First-principles data

Compound & Symmetry & System & Theory & Remark & Result & observed \\
\hline
β-niobium subnitride & - & neutral Nb vacancy, 27-atom cell, N-rich growth conditions & MACE-MPA-0 (machine-learned potential) & - & formation energy E$_{f}$ 1.2 eV & - \\
cubic Cu$_{3}$NaSe$_{4}$Ti & P$\bar{4}$3m & Cd substituting for Na, 1 of 4 replaced & WC & - & total spin moment m$_{s}$ of the cell 0.939 Bohr magnetons; highest spin moment of any atom 0.124 Bohr magnetons & - \\
orthorhombic CoFe$_{2}$Ni & Pmmm & - & EAM (force field) & - & average volume per atom 11 A^3/atom & - \\
4H-Au & P63/mmc & (0001) surface, 7.2 Å film & PBE & - & work function Φ 5.3 eV & Au (Fm-3m): work function = 5.1 eV (photoelectric) \\
rhombohedral InSe (indium(II) selenide) & R3m & sheet, 1L & PBE+D3(BJ) & - & cleavage energy 0.3 J m⁻² & - \\
SnSi3Ge4 & Amm2 & Bi substituting for Ge (next to 4 Si), under -2.4% of biaxial strain in the (010) plane ({110} on the underlying cubic axes), 12.5% Bi & AM05 & - & computed ε(lowest unoccupied) − ε(highest occupied) 0.000 eV & - \\
orthorhombic HfO$_{2}$ (hafnium(IV) oxide) & P2$_{1}$2$_{1}$2 & (0 1 0) surface, film 10.3 angstroms in thickness & HSE06@PBE & - & computed bandgap 3.9 eV & bulk HfO2 (phase not stated): band gap = 5.55 eV \\
BaCoMnGe2 & Fdd2 & (010) surface, 5.3 Å film & PBE & - & highest spin moment of any atom 3.400 Bohr magnetons & - \\
rhombohedral IrNaO$_{6}$Sr$_{3}$ & R$\bar{3}$c & - & PBEsol & - & average volume per atom 14 A^3/atom & volume = 14.08 Å³/atom (diffraction) \\
AgMnPO4 & P-1 & Sn substituting for P (site 1 of 2), 1 in 4 & r2SCAN & doubtful & computed maximum bandgap in the neighbourhood of the Fermi energy 0.433 eV; computed ε(lowest unoccupied) − ε(highest occupied) 0.433 eV & - \\
Al (aluminium) & - & (1 1 1) surface, film 14.0 angstroms in thickness & PBE & - & density of states N(E) averaged over approximately E$_{F}$ ± 0.2 eV 0.470 states/eV per atom & - \\
monoclinic CCl$_{2}$N$_{2}$Sr$_{2}$ & C2/m & (0 1 0) surface, film 4.2 angstroms in thickness & revPBE+D3(BJ) & - & ionisation energy 5.1 eV & - \\
orthorhombic Pd$_{4}$Pt$_{2}$Si$_{3}$ & Amm2 & - & SevenNet-l3i5 (machine-learned potential) & - & average volume per atom 15 A^3/atom & - \\
orthorhombic disilver sulfate & - & (0 0 1) surface, film 12.3 angstroms in thickness & PBE & - & ionisation energy 6.3 eV & - \\
monoclinic Cd$_{2}$STe$_{2}$Zn & Cm & (0 1 0) surface, film 6.6 angstroms in thickness & PBE & - & average nearest-neighbor distance 2.513 Å; film thickness (nucleus to nucleus) 4.998 Å; shortest interatomic distance 2.273 Å & - \\
GeSSb$_{2}$Te$_{3}$ & - & neutral Sb vacancy (site 1 of 2) in a sheet, periodic cell with 28 atoms & PBEsol & doubtful & work function Φ 5.0 eV & - \\
trigonal C$_{5}$GeSi$_{5}$Sn & P3m1 & - & GFN1-xTB (tight binding) & - & density of states N(E) averaged over approximately E$_{F}$ ± 0.4 eV 0.106 states/eV per atom & - \\
monoclinic C$_{2}$Hf$_{3}$N & C2/m & (1 0 0) surface, film 20.5 angstroms in thickness & PET-MAD-S 1.6 (machine-learned potential) & - & E$_{surf}$ 1.7 J m⁻² & - \\
KCo2In9 & P6/mmm & - & PBEsol & - & density of states N(E) averaged over approximately E$_{F}$ ± 0.4 eV 0.317 states/eV per atom & - \\
Cs6Cu2SO & P-3m1 & - & PBEsol & - & computed bandgap 1.7 eV & - \\
cubic PdSe$_{2}$ (palladium diselenide) & Pa$\bar{3}$ & (0 0 1) surface, film 15.8 angstroms in thickness & r2SCAN & - & work function Φ 5.0 eV & PdSe2 (puckered pentagonal layered, Pbca): work function = 4.88 eV (film, 20 layers, Kelvin probe force microscopy) \\
rhombohedral AsGaInN & R3m & neutral As self-interstitial, supercell size: 28 atoms, reference: pure elements & PBE & - & formation energy E$_{f}$ 2.6 eV & - \\
monoclinic BiGe$_{2}$Sb$_{3}$Te$_{8}$ & Pm & neutral Sb-on-Ge antisite (site 1 of 2), supercell size: 28 atoms, reference: pure elements & LAK & doubtful: it includes the strain energy of another functional's geometry & formation energy E$_{f}$ 0.5 eV & - \\
tetragonal Cd$_{3}$S$_{4}$TeZn$_{2}$ & I$\bar{4}$m2 & - & LDA & doubtful: it includes the strain energy of another functional's geometry & formation energy -0.7 eV per atom & - \\
rhombohedral Al$_{2}$NP & R3m & (11$\bar{2}$0) surface, film 6.9 angstroms in thickness & PBE & - & average nearest-neighbor distance 1.980 Å; film thickness (nucleus to nucleus) 6.343 Å; shortest interatomic distance 1.828 Å & - \\
orthorhombic ordered Ga$_{0.5}$Al$_{0.5}$N & Pmc2$_{1}$ & (0 1 0) surface, film 16.3 angstroms in thickness & PBE0@PBE & - & ionisation energy 7.1 eV & - \\
zinc-blende SiGe & F-43m & (110) surface, 4.0 Å film, hydrogen-capped & PBE & - & slab thickness between the outermost non-H nuclei 1.920 Å; minimum pair distance r$_{min}$ (H atoms omitted) 2.397 Å & - \\
orthorhombic Al$_{5}$W$_{3}$ & Pmmm & Cd substituting for Al (site 3 of 4), dopant: Cd, 10% & PBEsol & - & density of states N(E) averaged over approximately E$_{F}$ ± 0.4 eV 0.607 states/eV per atom & - \\
FeAsS & P21/c & - & HSE06 & - & computed bandgap 1.4 eV & band gap = 0.78 eV \\
tetragonal ordered Ge$_{0.5}$Si$_{0.5}$S$_{2}$ & I$\bar{4}$ & - & PBE & - & average volume per atom 24 A^3/atom & - \\
orthorhombic ordered CuHg$_{0.5}$Zn$_{0.5}$ & Pmmm & - & PBEsol & - & average volume per atom 14 A^3/atom & - \\
rhombohedral CdCuHf$_{2}$O$_{6}$ & R3 & - & PBEsol & - & density ρ 8.684 g/cm³; average nearest-neighbor distance 2.056 Å; unit cell dimension a 5.411 Å; lattice constant c 14.23 Å; average distance between Hf and its 6 nearest neighbours 2.083 Å & - \\